Ge3N8Zr3 (space group R-3m) by DFT-PBEsol → mean high-frequency relative permittivity 9.382
ordered Na1.5Li0.5O (space group Pn-3m) by DFT-PBEsol → mean high-frequency relative permittivity 3.152, zero-frequency electronic refractive index (directional average) 1.775, extraordinary minus ordinary refractive index 0.000
BeF4NaRb (space group P6_3) by DFT-PBEsol → mean high-frequency relative permittivity 1.833, zero-frequency electronic refractive index (directional average) 1.354, extraordinary minus ordinary refractive index 0.008
ordered Ge2Sn0.5Si0.5N4 (space group R3m) by DFT-PBEsol → mean high-frequency relative permittivity 6.870, zero-frequency electronic refractive index (directional average) 2.621
ordered In0.5Ga0.25Al0.25N (space group Pm) by DFT-PBE (remark: doubtful) → mean high-frequency relative permittivity 7.830
Al2Ga4N5P (space group C2) by DFT-PBEsol (remark: doubtful) → mean high-frequency relative permittivity 6.739, zero-frequency electronic refractive index (directional average) 2.596
Rb2TeCl6 (space group Fm-3m) by DFT-r2SCAN → mean high-frequency relative permittivity 3.167, zero-frequency electronic refractive index (directional average) 1.780, extraordinary minus ordinary refractive index 0.000 [observed: refractive index = 1.867 (K2PtCl6 type, at 589 nm)]
BiNa3O4 (space group P2/c) by DFT-PBE (remark: doubtful) → mean high-frequency relative permittivity 4.163, zero-frequency electronic refractive index (directional average) 2.040
α-PbO2-type GeO2 (space group Pbcn) by DFT-PBEsol → mean high-frequency relative permittivity 4.529 [observed: GeO2 (P42/mnm): electronic permittivity = 4.4 (along c)]
AlGaN6Sc4 (space group C2/m) by DFT-PBEsol → mean high-frequency relative permittivity 9.446, zero-frequency electronic refractive index (directional average) 3.074
ordered K0.5Li0.5Ta0.5Nb0.5O3 (space group F-43m) by DFT-PBEsol → mean high-frequency relative permittivity 5.844, zero-frequency electronic refractive index (directional average) 2.417, extraordinary minus ordinary refractive index 0.000
HfO3Zn (space group R3c) by DFT-PBEsol → mean high-frequency relative permittivity 4.762, zero-frequency electronic refractive index (directional average) 2.182, extraordinary minus ordinary refractive index -0.027
CGeO8SiSn (space group Imm2) by DFT-PBEsol → mean high-frequency relative permittivity 3.499, zero-frequency electronic refractive index (directional average) 1.871
N2NaYZn (space group I4mm) by DFT-PBE (remark: doubtful) → mean high-frequency relative permittivity 7.269
Tl3AsSeS2 (space group Cm) by DFT-PBE (remark: doubtful) → mean high-frequency relative permittivity 9.236, zero-frequency electronic refractive index (directional average) 3.039
vacancy-ordered double perovskite Cs2SnCl6 (space group Fm-3m) by DFT-PBEsol → mean high-frequency relative permittivity 2.974, zero-frequency electronic refractive index (directional average) 1.725, extraordinary minus ordinary refractive index 0.000 [observed: refractive index = 1.672 (powder, at 589 nm, grain immersion in white light)]
K2S3 (space group Cmc2_1) by DFT-PBEsol → mean high-frequency relative permittivity 4.386, zero-frequency electronic refractive index (directional average) 2.094
Cl4Hf (space group P2/c) by PBE+D3(BJ) → mean high-frequency relative permittivity 3.241
Mg3ZnSi4O12 (space group C2) by DFT-PBEsol → mean high-frequency relative permittivity 2.935, zero-frequency electronic refractive index (directional average) 1.713
tausonite (O3SrTi) by DFT-PBE → mean high-frequency relative permittivity 6.333 [observed: electronic permittivity = 5.2 (perovskite)]
ordered Al0.25Ga0.75P (space group P-43m) by DFT-PBEsol → mean high-frequency relative permittivity 10.02, zero-frequency electronic refractive index (directional average) 3.165, extraordinary minus ordinary refractive index 0.000
O6Si2Ti (space group C2) by DFT-PBEsol → mean high-frequency relative permittivity 2.887, zero-frequency electronic refractive index (directional average) 1.699
SnSi2GeO8 (space group C2) by DFT-PBEsol → mean high-frequency relative permittivity 2.714, zero-frequency electronic refractive index (directional average) 1.647
AlInSe3 (space group Cc) by DFT-PBEsol (remark: doubtful) → mean high-frequency relative permittivity 7.439, zero-frequency electronic refractive index (directional average) 2.728
ordered AgAl0.5Ga0.5Te2 (space group I-4) by DFT-PBE (remark: doubtful) → mean high-frequency relative permittivity 10.98, zero-frequency electronic refractive index (directional average) 3.314
rock-salt ILi by DFT-PBE → mean high-frequency relative permittivity 4.129, zero-frequency electronic refractive index (directional average) 2.032, extraordinary minus ordinary refractive index 0.000 [observed: electronic permittivity = 3.8 (tabulated), refractive index = 1.955 (at 589 nm, 298 K)]
SnSi3O8 (space group C2) by DFT-r2SCAN → mean high-frequency relative permittivity 2.428, zero-frequency electronic refractive index (directional average) 1.558
chalcopyrite As2MgSi by DFT-PBEsol (remark: doubtful) → mean high-frequency relative permittivity 10.28, zero-frequency electronic refractive index (directional average) 3.206
ordered YScAl0.5In1.5N4 (space group P2) by DFT-PBE (remark: doubtful) → mean high-frequency relative permittivity 9.546
AlGaN2 (space group P4/mmm) by DFT-PBEsol → mean high-frequency relative permittivity 6.498, zero-frequency electronic refractive index (directional average) 2.549 [observed: Al0.5Ga0.5N (alloy, P63mc): electronic permittivity = 4.4 (film, in the basal plane, infrared ellipsometry)]
ordered Cs0.25K0.75Cl0.5I0.5 (space group I4/mmm) by DFT-PBEsol → mean high-frequency relative permittivity 2.658, zero-frequency electronic refractive index (directional average) 1.630, extraordinary minus ordinary refractive index -0.003
Cs2Pd2PtS4 (space group Fmmm) by DFT-PBEsol → mean high-frequency relative permittivity 6.432, zero-frequency electronic refractive index (directional average) 2.536